[r2SCAN meta-GGA] Y2OsIr3B4 (C2): bulk modulus = 208 GPa
[r2SCAN meta-GGA] MnFe3N4 (P3m1): formation energy = -0.19 eV per atom
[PBE+U] quadruple perovskite Cu3Mn4ThO12: density = 6.66 g/cm³, states at Fermi level = 0.32 per eV per atom
[DFT (PBE)] CsIF6 (Cmcm): volume = 37.5 Å³ per atom
[r2SCANh] LuHfSbO6 (P2): computed least direct gap = 4.64 eV, computed band gap with spin-orbit coupling = 4.61 eV, density = 9.08 g/cm³, energy above competing phases = 37 meV/atom
[r2SCAN+rVV10] FeTaO4 (iron(III) tantalate) (P2/c): largest atomic moment = 3.83 μB, magnetisation = 0.00 T, lead of parallel spins over the best other order = -56 meV per magnetic atom; vs experiment: FeTaO4 (P42/mnm): ordered moment = 2.96 μB (for Fe, 77 K)
[r2SCAN+rVV10] CsK4Cl5 (P4/nmm): formation energy = -2.27 eV per atom
[r2SCAN+U] Rb3MnF6 (I4_1/a): volume = 17.6 Å³ per atom
[r2SCANh] Ba2LaTaO6 (C2/m): magnetic moment = 0.00 μB per atom
[DFT (PBE)] Mn2RuPt (I4/mmm): largest atomic moment = 2.94 μB, magnetisation = 0.00 T, size of the spin polarisation at Fermi level = 0.0 %, lead of parallel spins over the best other order = -308.3 meV per magnetic atom
[r2SCAN meta-GGA] CeNi2B2N (I4/mmm): density = 7.49 g/cm³, energy above competing phases = 43 meV/atom, cohesive energy = 5.90 eV/atom, states at Fermi level = 0.67 per eV per atom
[r2SCANh] Si2P2Se (Imm2): magnetic moment = 0.00 μB per atom
[r2SCAN+rVV10] TiTa2MoP4 (Pmm2): formation energy = -1.00 eV per atom
[DFT (PBE)] Cs2OsO2Cl4 (C2/m): magnetic moment = 0.00 μB per atom
[r2SCAN+rVV10] TlAgSnTe4 (I-4): volume = 34.3 Å³ per atom
[r2SCAN meta-GGA] K2LiAlF6 (P4/mmm): electronic permittivity by r2SCAN = 2.01
[HSE06 hybrid DFT] RbCuSe (P6_3/mmc): volume = 26.6 Å³ per atom
[r2SCAN meta-GGA] ZrBeB4 (Cmmm): formation energy = -0.52 eV per atom
[r2SCAN meta-GGA] LiBeOF (P-3m1): magnetic moment = 0.00 μB per atom
[r2SCAN+U] Ca2Fe2Mo3O9 (Cm): magnetic moment = 0.00 μB per atom
[r2SCAN meta-GGA] LiZnN (lithium zinc nitride) (F-43m): formation energy = -0.39 eV per atom; vs experiment: formation enthalpy = -137 kJ/mol (powder, high-temperature oxide melt drop solution calorimetry)
[r2SCAN+rVV10] CsBeF3 (Pnma): formation energy = -3.42 eV per atom
[r2SCAN+U] Na3Ni2AlO6 (C2/m): computed band gap = 0.80 eV
[GW (G0W0 from r2SCAN)] LiAsSe2 (P2_1/c), start: r²SCAN: computed band gap = 1.40 eV; vs experiment: LiAsSe2 (Cc): band gap = 1.11 eV (powder)